How well do first-principles methods describe diamond-cubic Ge?

C11: calculated: r2SCAN 126.6 GPa; LDA 127.3 GPa; PBEsol 114.8 GPa; revPBE 99.6 GPa; GFN1-xTB (tight binding) 104.3 GPa; HSE06 128 GPa; PBEsol+D3(BJ) 120.4 GPa; PBE0 130 GPa; PBE 104 GPa; r2SCANh 132 GPa; PET-OMat-S (machine-learned potential) 95.89 GPa; MACE-MPA-0 (machine-learned potential) 112.2 GPa; PW91 103.8 GPa; SevenNet-0 (machine-learned potential) 60.98 GPa | measured: 124 GPa (diamond, 298 K, ultrasound); 128.35 GPa (single crystal, 298 K); 128.5 GPa (cubic, 298 K); 129 GPa (single crystal, 300 K)
Electronic dielectric constant: calculated: r2SCAN, on the r2SCAN+rVV10 structure 17; r2SCAN 17.5; r2SCAN shifted to the HSE06 gap 15.3; r2SCAN, on the r2SCAN+D4 structure 17; HSE06 15.7; HSE06+D3 14.8; r2SCAN with independent particles and HSE06's gap, on the r2SCAN structure 15.3; r2SCAN+D3 16.9; HSEsol 15.4 | measured: 16.2 (diamond)
Poisson's ratio: calculated: PBE0 0.195; PBEsol 0.213; HSE06 0.195; LDA 0.199; vdW-DF-cx 0.209; PBE 0.203; Tersoff (force field) 0.196; MACE-MPA-0 (machine-learned potential) 0.258; GFN1-xTB (tight binding) 0.294; MS2 0.204; r2SCAN 0.196; SevenNet-0 (machine-learned potential) 0.378; r2SCAN+D4 0.196; SCAN 0.201 | measured: 0.279; 0.278 (cubic); 0.27 (298 K); 0.28
Static dielectric constant: calculated: r2SCAN+rVV10 17; HSEsol 15.4; r2SCAN+D3 16.9; r2SCAN 17.5; HSE06 15.8; HSE06+D3 14.8; r2SCAN+D4 17 | measured: 16 (roughly, at room temperature); 15.8 (300 K); 16.3 (single crystal, 293 K, at 1 kHz)
Longitudinal speed of sound: calculated: RPBE 4.8 km/s; PBE 4.854 km/s; LDA 5.127 km/s; revTPSS 5.02 km/s; rSCAN 5.254 km/s; vdW-DF-cx 4.863 km/s; PW91 4.804 km/s; optB86b-vdW 4.811 km/s; r2SCAN 5.245 km/s; PBEsol 4.991 km/s; rVV10 4.691 km/s; PBEsol+D3(BJ) 5.053 km/s; SevenNet-0 (machine-learned potential) 3.395 km/s; r2SCAN+rVV10 5.294 km/s | measured: 5400 m/s, or 5.4 km/s; 5.32 km/s
Cohesive energy: calculated: PBE 3.73 eV/atom; r2SCAN+rVV10 4.06 eV/atom; AFQMC on cohesion (with the RPA's size correction) 4.021 eV/atom; r2SCAN 3.88 eV/atom | measured: 3.85 eV per atom (diamond structure, single crystal); 377 kJ/mol, or 3.91 eV per atom (atomisation enthalpy); 3.88 eV per atom (diamond, 0 K)
Lattice constant a: calculated: optB86b-vdW 5.713 Å; LAK 5.789 Å; vdW-DF2 5.961 Å; r2SCAN 5.675 Å; PBE0 5.677 Å; rVV10 5.809 Å; BEEF-vdW 5.803 Å; HSE06 5.682 Å; PBEsol 5.674 Å; r2SCAN+D3 5.648 Å; PBE 5.761 Å; r2SCAN-L 5.71 Å; LDA 5.625 Å; B3LYP 5.768 Å | measured: 5.658 Å (diamond, table headed low temperature); 5.66 Å (298 K); 5.65 Å (single crystal, 300 K); 5.657 Å (diamond)
Shear modulus: calculated: r2SCAN 55 GPa; LDA 51.3 GPa; WC 46.12 GPa; PBE0 56.9 GPa; rVV10 39.01 GPa; r2SCANh 58.1 GPa; revTPSS 49 GPa; MACE-MPA-0 (machine-learned potential) 42.4 GPa; BEEF-vdW 43.9 GPa; HSE06 56.1 GPa; PBE+D3 44.66 GPa; PET-OMAD-S (machine-learned potential) 39.44 GPa; PBE 44.04 GPa; r2SCAN+rVV10 55.19 GPa | measured: 56.46 GPa; 52 GPa (diamond cubic, 300 K, square root of c44(c11-c12)/2 from single-crystal constants); 56.6 GPa (diamond, isotropic polycrystal average)
TO phonon: calculated: SCAN 298 cm⁻¹; PBE0 305 cm⁻¹; LDA 291 cm⁻¹; BEEF-vdW 270 cm⁻¹; optB86b-vdW 280 cm⁻¹; r2SCAN 297 cm⁻¹; HSEsol 307 cm⁻¹; PBEsol 285 cm⁻¹; PBE 272 cm⁻¹; optB88-vdW 272 cm⁻¹; OFR2 295 cm⁻¹; HSE06 303 cm⁻¹; r2SCAN0 312 cm⁻¹; HSE06+D3 313 cm⁻¹ | measured: 298 cm⁻¹ (diamond, 300 K, Raman); 301 cm⁻¹ (300 K); 300 cm⁻¹ (diamond, k = 0); 303 cm⁻¹ (table mostly at 300 K)
Young's modulus: calculated: PBEsol 116.2 GPa; SCAN 130 GPa; PET-OMAD-S (machine-learned potential) 97.98 GPa; PBE+D3(BJ) 110 GPa; BEEF-vdW 104 GPa; vdW-DF3-opt2 111 GPa; PBE 106.1 GPa; PBE0 136 GPa; r2SCANh 139 GPa; LDA 124 GPa; PBEsol+D3(BJ) 122 GPa; Tersoff (force field) 138.7 GPa; HSE06 134 GPa; revTPSS 118 GPa | measured: 132 GPa; 128 GPa; 131.1 GPa (298 K)